Calculated properties

1. Ta2Si (I4/mcm): DFT-r2SCAN computed bandgap energy 0.00 eV; vs lab value: band gap 0 eV (metallic, no gap)
2. ordered Mg0.75Hg0.25Se (Pm), with the lattice vectors of Cd3HgSe4: HSE06+D3(BJ) computed bandgap energy 1.99 eV
3. CaSr2F6 (Immm), +2.4% (001) biaxial strain: r2SCAN0 computed bandgap energy 10.09 eV
4. niobium dioxide (I41/a), uniaxially strained by -2.4% along [001], zero transverse strain: DFT-r2SCAN computed bandgap energy 0.39 eV; vs lab value: NbO2 (distorted rutile, body-centred tetragonal, I41/a): band gap 0.85 eV (film, optical absorption)
5. lanthanum zirconate (Fd-3m): DFT-HSE06 computed bandgap energy 5.60 eV
6. RuCoAl2 (P4/mmm), at 6 GPa: PW91 computed bandgap energy 0.00 eV
7. Mo3ReS8 (P-6m2): PW91 computed bandgap energy 0.00 eV
8. Mo3NbTe8 (Pm): optB88-vdW computed bandgap energy 0.00 eV
9. AlGa3In4N8 (Pm), +2% (001) biaxial strain: DFT (LDA) computed bandgap energy 0.52 eV
10. ordered GaSe0.125S0.875 (P3m1), under 0.5 GPa: HSE06@PBE computed bandgap energy 2.10 eV
11. SrCu2O2 (I41/amd), +3% biaxial strain in the (001) plane, other dimensions held: DFT-PBEsol computed bandgap energy 1.60 eV; vs lab value: unstrained SrCu2O2 (tetragonal, I41/amd): band gap 3.3 eV (direct)
12. SnSiO4 (Fmmm): HSE06@PBE computed bandgap energy 4.03 eV
13. defect chalcopyrite zinc indium telluride, +1.6% (001) biaxial strain: HSE06@PBE computed bandgap energy 1.42 eV; vs lab value: unstrained ZnIn2Te4 (I-4): band gap 1.4 eV (indirect, photoconductivity)
14. SnSb2Te4, free-standing 2D crystal, biaxial in-plane strain ε = -1.5%: DFT-PBE computed bandgap energy 0.66 eV
15. NiAs-type chromium monotelluride, non-spin-polarized: DFT-PBEsol computed bandgap energy 0.00 eV; vs lab value: CrTe (B8_1 (NiAs type), P63/mmc): band gap 0 eV (metallic, no gap)
16. CoLaO2Se (Pmm2), with the lattice vectors of LaCoO2S: DFT-r2SCAN computed bandgap energy 0.00 eV
17. Al2PAs (P3m1), -3% uniaxial strain along [0001]: HSE06@PBE computed bandgap energy 2.23 eV
18. lithium aluminum hydride (P-43m), +0.75% (110) biaxial strain: PBEsol+D3 computed bandgap energy 3.59 eV
19. Al2GaSb3 (Cc): HSE06@PBE computed bandgap energy 1.51 eV
20. chromium disulfide (Pa-3): DFT-r2SCAN computed bandgap energy 0.00 eV
21. ZrMo2O8, sheet: HSE06@PBE computed bandgap energy 5.09 eV
22. Al5Mg3 (P2/m): DFT-r2SCAN computed bandgap energy 0.00 eV
23. GaAlO3 (R3c), -1% biaxial strain in the (0001) plane: PBE+D3 computed bandgap energy 3.74 eV; vs lab value: GaAlO3 (alloy, R-3c): band gap 6.45 eV (film, XPS energy-loss onset)
24. aluminum niobate (Cmmm), +2.4% (010) biaxial strain: DFT-PBE computed bandgap energy 1.45 eV